formula & symmetry & case & theory & remark & net magnetic moment [μB per atom] & measured \\
\hline
Hf$_{2}$TiVO$_{8}$ & Cm & (100) plane strained biaxially by +2% & DFT (r2SCAN) & - & 0.08 & - \\
CrMnNi$_{2}$As$_{2}$ & P$\bar{6}$2m & (0001) plane strained biaxially by +1% & DFT (PBEsol) & - & 0.97 & - \\
VPtS$_{4}$ & P2/m & external pressure of 1 GPa & PBE+D3(BJ) & - & 0.18 & - \\
Ni2SeO & P4/mmm & on the lattice of Ni2SO & DFT (PBE) & - & 0.00 & - \\
SrCaRu$_{2}$O$_{6}$ & Imm2 & - & DFT (PBE) & - & 0.29 & - \\
LaCrGe$_{3}$ & P6$_{3}$/mmc & AFM, alternating (0001) planes & DFT (PBE) & - & 0.00 & LaCrGe3 (hexagonal, P63/mmc): saturation moment per atom = 0.25 μB \\
Fe$_{4}$Ta$_{2}$O$_{9}$ & P$\bar{3}$c1 & (0001) plane strained biaxially by -0.75% & DFT (PBE) & - & 1.07 & - \\
Mn$_{2}$Fe$_{3}$Co$_{3}$ & Pmm2 & ε_[100] = +3.6%, uniaxial & DFT (PBEsol) & doubtful & 0.39 & - \\
Sr2Mn2CuO5 & C2/m & - & DFT (r2SCAN) & - & 0.00 & - \\
Mn$_{2}$Co & Fmmm & - & LDA (VWN) & - & 1.00 & - \\
Li2ZnV2O7 & P-421m & - & DFT (r2SCAN) & - & 0.00 & - \\
K$_{2}$MgCrF$_{6}$ & I4/mmm & - & DFT (r2SCAN) & - & 0.40 & - \\
Ni & Fm$\bar{3}$m & - & BLYP & - & 0.63 & saturation moment per atom = 0.6 μB (fcc) \\
Fe$_{3}$TlTe$_{3}$ & P6$_{3}$/m & ε_[0001] = +2%, uniaxial & DFT-LDA & - & 0.87 & - \\
CaTlFeF$_{6}$ & P$\bar{3}$1c & - & PBE+U & - & 0.56 & - \\
MnGa$_{2}$S$_{4}$ & I$\bar{4}$ & ferromagnetically ordered & DFT (PBE) & - & 0.71 & - \\
CrFeNiZn & P4mm & - & PW91 & - & 1.72 & - \\
MnMoCN & P-6m2 & +3.38% shear strain between [0001] and [1-100] & DFT (PBE) & - & 0.58 & - \\
YMnSe$_{3}$ & P6$_{3}$/mmc & - & DFT (PBE) & - & 0.80 & - \\
Cs$_{6}$CoZnCl$_{10}$ & I$\bar{4}$2m & - & revPBE & - & 0.17 & - \\
Fe$_{2}$Pt & R32 & - & WC & - & 1.88 & - \\
VBrCl & Cm & external pressure of 1.5 GPa & DFT-LDA & - & 0.00 & - \\
LiCoF$_{4}$ & I4$_{1}$/amd & - & PBE+U & - & 0.67 & - \\
CoZnTe$_{2}$ & P3m1 & +1.5% biaxial (11$\bar{2}$0) strain at constant perpendicular cell length & DFT (PBE) & - & 0.53 & - \\
HfMoN$_{2}$F$_{2}$ & P$\bar{4}$m2 & fixed HfZrN$_{2}$F$_{2}$ cell & rVV10 & - & 0.33 & - \\
TaCrN2 & P4/mmm & +4.5% biaxial strain in the (001) plane & DFT (PBEsol) & - & 0.66 & - \\
HfMnSi2 & Pmn21 & - & DFT (PBEsol) & - & 0.25 & - \\
RbCoVO$_{4}$ & Pna2$_{1}$ & - & PBE+U & - & 0.00 & - \\
FeVAlO$_{4}$ & Imma & - & PBE+U & - & 0.29 & - \\
NiCO3 & R-3c & +1% biaxial strain in the (0001) plane, other dimensions held & WC & - & 0.00 & - \\
MnPS$_{3}$ & C2/m & (001) plane strained biaxially by +1.6% & rev-vdW-DF2 & - & 0.00 & - \\
Fe$_{2}$Co$_{2}$PtNi & P4/mmm & - & DFT (PBEsol) & - & 1.70 & - \\